Computed values

Formula & Space group & System & Theory & Remark & Result & expt. \\
\hline
AgNb2Te4 & C2/m & - & r2SCAN+rVV10 & - & total magnetic moment per atom 0.0 μ_B/atom & - \\
tetragonal Hg$_{2}$Cd$_{2}$ZnSe$_{5}$ & I-4m2 & Zn self-interstitial & a hydrogen-like model (on r2SCAN+rVV10's band mass) & a hydrogen-like estimate & donor level below the CBM (DD-RSH-CAM) 0.00 eV; depth of the deepest CTL from the closest band edge (DD-RSH-CAM functional) 0.02 eV & - \\
SrB4O7 & Pmn21 & - & a calculation of effective masses (r2SCAN on HSE06's structure, without spin-orbit coupling) & - & DOS effective mass of electrons m$_{de}$ 1.46 m0; m*$_{DOS}$,h 9.71 m0; direction-averaged hole mass 5.20 m0; minimum CB to CB+1 separation ΔE$_{min}$ around the CBM 0.31 eV; electron effective mass in the lightest direction 1.26 m0; m*$_{e}$ along the heaviest axis 2.40 m0 & - \\
FeBi2 & I4/mcm & - & r²SCAN & - & calculated density 10.98 g/cc; decomposition energy ΔE$_{d}$ (compound minus competing phases) 360 meV/atom; cohesive energy (E$_{coh}$) 2.72 eV per atom; DOS at the Fermi level 0.51 per eV per atom & - \\
hexagonal ZrAgIn & P-6m2 & - & r²SCAN & - & atomic volume 21 Å^3/atom & - \\
MnBe16Sn7Ge8As32 & P-4 & - & r²SCAN & - & maximum local magnetic moment 3.75 μ_B; saturation magnetisation μ_0M_s 0.00 T; absolute spin polarisation at the Fermi level 0.00 %; energetic preference for ferromagnetism over the lowest-lying alternative ordering -10 meV per magnetic atom & - \\
Ba6Sc2Ga4O15 & Cc & - & r²SCAN & - & ΔE$_{f}$ -2.8 eV per atom & - \\
hexagonal Al$_{4}$SiC$_{4}$ & P6$_{3}$mc & - & GW (G0W0 from r2SCAN) & - & theoretical band gap E$_{g}$ 2.2 eV & band gap 2.5 eV (hexagonal wurtzite-type Al4SiC4, phase modulated spectroscopic ellipsometry) \\
Ca2MgMoO6 & P21/c & - & HSE & - & theoretical band gap E$_{g}$ 3.9 eV & - \\
tetragonal BaPtSn$_{3}$ & I4mm & - & RPBE & +0.67 eV on another face & energy of adsorption of O minus that of CO using the Hammer–Hansen–Nørskov revised PBE (RPBE) functional 1.10 eV & - \\
orthorhombic Mo$_{3}$B & Cmcm & - & r²SCAN & - & bulk modulus B$_{0}$ 287 GPa & - \\
tetragonal LaPdIn$_{5}$ & P4/mmm & - & GGA-PBEsol & - & calculated density 8.12 g/cc; decomposition energy ΔE$_{d}$ (compound minus competing phases) -4 meV/atom; DOS at the Fermi level 0.43 per eV per atom & - \\